DFT results

Task: estimate the AM05 result for ZrTiV2N4 (space group Pmmm) (remark: doubtful: it includes the strain energy of another functional's geometry).
Answer: ΔE_f -1.59 eV atom⁻¹

Q: What does r2SCAN meta-GGA give for InAl4As4Sb (space group Imm2)?
A: The ΔE_f is -0.49 eV atom⁻¹.

Task: estimate the rVV10 result for Al2HfN2 (space group R-3m).
Answer: ΔE_f -0.95 eV atom⁻¹

Q: What does DFT (PBEsol) give for Si3GeS4Se4 (space group P1)?
A: The ΔE_f is -0.47 eV atom⁻¹.

Q: What does RPA@r2SCAN give for SnSiC (space group P-3m1) (remark: doubtful: it includes the strain energy of another functional's geometry)?
A: The ΔE_f is 0.55 eV atom⁻¹.

Task: estimate the DFT (PBEsol) result for BaO2 (space group I41/amd) (remark: doubtful: a missing or small moment may come from starting with too little spin, or none).
Answer: ΔE_f -1.05 eV atom⁻¹
As measured, BaO2 (I4/mmm) has a formation enthalpy of -634.2 kJ/mol, or -2.191 eV/atom (298 K, Kubaschewski thermochemical tables).

Q: What does r2SCAN+D3(BJ)-ATM give for ZnAl2GeO6 (space group P-3m1)?
A: The ΔE_f is -2.35 eV atom⁻¹.

Task: estimate the rVV10 result for Sn2Ge3S2Te3 (space group Cm) (remark: doubtful: it includes the strain energy of another functional's geometry).
Answer: ΔE_f -0.24 eV atom⁻¹